First-principles data

formula & space group & system & theory & remark & result & lab value \\
\hline
AuGe & P6$_3$/mmc & - & DFT (PBEsol) & - & cell volume per atom 19.3 A^3/atom & - \\
SiGeO4 & Pnc2 & - & DFT (LDA) & - & cell volume per atom 8.3 A^3/atom & - \\
NbW4VC6 & P-6m2 & - & PET-OMat-S (machine-learned potential) & - & bulk elastic modulus 342 GPa & - \\
La4PAsSb2 & P2/m & -0.5% uniaxial strain along [001] & rev-vdW-DF2 & - & density of states within about 0.2 eV of the Fermi energy 0.138 states/eV per atom & - \\
ilmenite-type CaO$_3$Sn & - & -3% uniaxial deformation along [11$\bar{2}$0], cell otherwise fixed & DFT (r2SCAN) & without LO-TO splitting & ω$_{max}$(Γ) 648 1/cm & - \\
AuCuGaInTe$_4$ & I$\bar{4}$ & - & DFT (PBEsol) & - & cell volume per atom 29.5 A^3/atom & - \\
Mn4GaAl & Cmmm & -3.6% biaxial strain in the (001) plane & r2SCAN+rVV10 & - & theoretical energy band gap 0.00 eV & - \\
CdMgSe$_3$Zn & P1 & - & DFT (r2SCAN) & - & electron effective mass 0.15 m₀ & - \\
Mg$_2$O$_4$Si & Cmc2$_1$ & external pressure of 5 GPa & DFT (PBEsol) & - & total (electronic + ionic) dielectric constant 14.0 & Mg2O4Si (forsterite, Pnma) at ambient pressure: static permittivity = 6.2 (at 1 MHz) \\
AgBSe$_2$ & Cc & external pressure of 2 GPa & DFT (r2SCAN) & - & cell volume per atom 21.2 A^3/atom & - \\
CGe$_3$Pb$_4$ & P$\bar{4}$m2 & (001) biaxial strain, ε = -3% & DFT (PBEsol) & without LO-TO splitting & ω$_{max}$(Γ) 400 1/cm & - \\
HfNbTi2N4 & Cmmm & - & TM & - & density of states within about 0.2 eV of the Fermi energy 0.421 states/eV per atom & - \\
rock-salt CdS & Fm-3m & -0.5% uniaxial strain along [110] & PBEsol on HSE06 bands + SOC & doubtful: the k-mesh, or the interpolation on it, may be too coarse & one-third of the trace of the electron mobility tensor at 300 K 195.1 cm²/Vs; μ$_e$ along the stress axis at 300 K 191.3 cm²/Vs; μ$_n$ (⊥ stress, avg., 300 K) 197.0 cm²/Vs & unstrained CdS (P63mc): electron mobility = 250 cm²/(V s) (295 K) \\
Nb2AlC & R-3m & - & DFT (PBEsol) & - & density of states within about 0.2 eV of the Fermi energy 0.537 states/eV per atom; mean magnitude of the group velocity on the Fermi surface 4.165 10⁵ m/s & - \\
Mg$_5$O$_6$Zn & P$\bar{4}$m2 & external pressure of 6 GPa & hybrid DFT (HSE06) & - & theoretical energy band gap 4.01 eV & - \\
ordered Li$_2$ZrSe$_{1.5}$S$_{1.5}$ & Cm & - & PBEsol0+SOC & - & theoretical direct gap E$_g$,dir 2.434 eV & - \\
InLiP & P$\bar{3}$m1 & - & DFT (PBEsol) & without LO-TO splitting & ω$_{max}$(Γ) 370 1/cm & - \\
Al$_2$O$_6$SnZn & P$\bar{3}$m1 & (0001) biaxial strain, ε = +0.8% & HSE06+D3(BJ) & - & theoretical energy band gap 0.47 eV & - \\
CdCuSb2 & Amm2 & - & DFT (PBEsol) & without LO-TO splitting & ω$_{max}$(Γ) 196 1/cm & - \\
KAgTe & P63/mmc & - & HSEsol & - & theoretical direct gap E$_g$,dir 1.310 eV & - \\
MgPb$_3$Sn$_2$Te$_6$ & C2/m & external pressure of 4 GPa & HISS & - & theoretical direct gap E$_g$,dir 0.835 eV & - \\
AsBePSn & I2$_1$2$_1$2$_1$ & - & DFT (LDA) & - & electron effective mass 0.31 m₀ & - \\
InGaSe2Te & Cm & -2.25% biaxial strain in the (001) plane, other dimensions held & rVV10 & - & theoretical energy band gap 0.00 eV & - \\
TaCoNi & Imma & - & DFT (PBEsol) & - & bulk elastic modulus 264 GPa & - \\
CsSe$_4$TlY$_2$ & P$\bar{6}$m2 & ε_[0001] = +1%, uniaxial & optB88-vdW & - & theoretical direct gap E$_g$,dir 2.243 eV & - \\
CoSn2I6 & C2/m & - & DFT (PBEsol) & - & net spin moment 0.33 μB per atom & - \\
MgO$_2$Sn & I4mm & - & DFT (r2SCAN) & - & total (electronic + ionic) dielectric constant 8.5 & - \\
ZrMo3CN3 & Amm2 & on the lattice of ZrNb3CN3 & hybrid DFT (HSE06) & - & theoretical energy band gap 0.00 eV & - \\
Ca$_3$CuSr & Pm$\bar{3}$m & - & PET-OMAD-S (machine-learned potential) & - & minimum optical phonon frequency ω$_{min}$ at the Γ point (imaginary modes negative) 40.89 1/cm & - \\
Ba$_2$F$_2$Se & I4/mmm & - & vdW-DF-cx & - & cell volume per atom 23.7 A^3/atom & - \\
Ag$_2$AlBS$_4$ & I$\bar{4}$ & (001) biaxial strain, ε = -1.5% & DFT (r2SCAN) & - & elastic strain energy 2.118 meV per atom; average in-plane normal stress (+ tensile, − compressive) -1.252 GPa & - \\
FrK3I4 & Cmmm & - & DFT (r2SCAN) & without LO-TO splitting & ω$_{max}$(Γ) 118 1/cm & - \\